DFT results

Formula, Space group, Theory, Remark, Magnetization M [Bohr magnetons per atom], experiment
orthorhombic PbTi₁₂Ge₁₁O₄₈, No. 65, r2SCAN, -, 0.00, -
cubic MnNiSi, No. 216, r2SCAN, -, 1.05, MnNiSi (Pnma): saturation moment per atom 0.8733 μB (saturation magnetization)
trigonal K₂Pt₂In, No. 164, r²SCAN+rVV10, -, 0.00, -
BeHfTe, P-3m1, r2SCAN, -, 0.00, -
BaMoO4, Ia-3d, r²SCAN+U+rVV10, -, 0.00, -
orthorhombic TiGeSi, No. 63, PBEsol, -, 0.00, -
cubic CrO₂, No. 205, r2SCAN, -, 0.67, "CrO2 (rutile, P42/mnm): saturation moment per atom 0.667 μB"
hexagonal Ta₂Nb₂C₃As, No. 194, r2SCAN, -, 0.00, -
tetragonal Ba₂Ta₇O₈NS, No. 129, r2SCAN, -, 0.00, -
orthorhombic BiCu₂AsS₄, No. 31, r²SCAN+D4, -, 0.00, -
Bi26ThTe11Se8S3, R3, vdW-DF-cx, -, 0.00, -
Ca15Ti15Tc2O48, P1, r2SCAN, -, 0.07, -
cubic Sr₄Zn₃Si₂₀, No. 223, r2SCAN, -, 0.00, -
tetragonal Sc₃Cu₅, No. 123, r2SCAN, -, 0.00, -
triclinic Zn₁₃CrO₁₄, No. 1, PBEsol, -, 0.00, -
monoclinic Sm₂HfN₃, No. 15, r2SCAN, 4f moments left out, 0.00, -